First-principles data

| formula | symmetry | system | functional | remark | result | observed |
|---|---|---|---|---|---|---|
| Hf2Nb3WN6 | Amm2, #38 | - | DFT (PBEsol) | - | electronic density of states near the Fermi level (within about 0.4 eV) 0.318 states/eV per atom | - |
| manganese diboride (MnB2) | P6/mmm, #191 | - | MS0 | - | electronic density of states near the Fermi level (within about 0.4 eV) 0.155 states/eV per atom; maximum local spin moment 2.951 Bohr magnetons | ordered moment 2.6 μB (powder, for Mn, neutron diffraction) |
| Sn3Si3P8 | Pm, #6 | - | r2SCAN meta-GGA | - | electronic density of states near the Fermi level (within about 0.4 eV) 0.144 states/eV per atom | - |
| La5Pb2O12 | C2/m, #12 | - | HISS | - | electronic density of states near the Fermi level (within about 0.4 eV) 0.552 states/eV per atom | - |
| CrAg3Te4 | Ima2, #46 | - | mBEEF | - | electronic density of states near the Fermi level (within about 0.4 eV) 0.585 states/eV per atom; spin polarisation near the Fermi level 29.59 %; maximum local spin moment 3.424 Bohr magnetons | - |
| InAu2Bi | Pmmn | - | r2SCAN meta-GGA | - | electronic density of states near the Fermi level (within about 0.4 eV) 0.368 states/eV per atom | - |
| Pd2B | I4/mcm, #140 | on the lattice of Co2B | BLYP | - | electronic density of states near the Fermi level (within about 0.4 eV) 0.330 states/eV per atom | - |
| FeAu | R-3m | no spin | DFT (PBEsol) | - | electronic density of states near the Fermi level (within about 0.4 eV) 2.076 states/eV per atom | - |
| MoAu4 | C2/m, #12 | +2% biaxial strain in the (010) plane, other dimensions held | DFT (PBEsol) | - | electronic density of states near the Fermi level (within about 0.4 eV) 0.806 states/eV per atom; maximum local spin moment 1.540 Bohr magnetons; half-trace of the in-plane stress tensor (compression negative) 6.596 GPa | - |
| Sb2AsTe | C2/m | +1.5% shear strain between [010] and [100] | r²SCAN-L | - | electronic density of states near the Fermi level (within about 0.4 eV) 0.577 states/eV per atom | - |
| C20H16Br4InS8Se8 | P-1, #2 | at 1 GPa | r²SCAN+D3(BJ) | - | electronic density of states near the Fermi level (within about 0.4 eV) 0.064 states/eV per atom | - |
| Y2FeCoGe4 | C2, #5 | Amm2 order | HSE06 hybrid DFT | - | electronic density of states near the Fermi level (within about 0.4 eV) 0.476 states/eV per atom | - |
| RbMnC3N3 | Fm-3m, #225 | - | DFT (PBEsol) | - | electronic density of states near the Fermi level (within about 0.4 eV) 0.233 states/eV per atom; spin polarisation near the Fermi level -90.49 %; maximum local spin moment 1.441 Bohr magnetons | - |
| Sc4Te3Se | Cmmm, #65 | Imma order with 42% unlike pairs | WC | - | electronic density of states near the Fermi level (within about 0.4 eV) 0.646 states/eV per atom | - |
| TaNiPt | C2/m, #12 | at 6 GPa | HSE06 hybrid DFT | doubtful: the average over energy may be far from the value at the Fermi level itself, and can even change the other way | electronic density of states near the Fermi level (within about 0.4 eV) 0.291 states/eV per atom | - |
| Pt4S3SeTe4 | P3m1 | - | vdW-DF2 | doubtful | electronic density of states near the Fermi level (within about 0.4 eV) 0.690 states/eV per atom | - |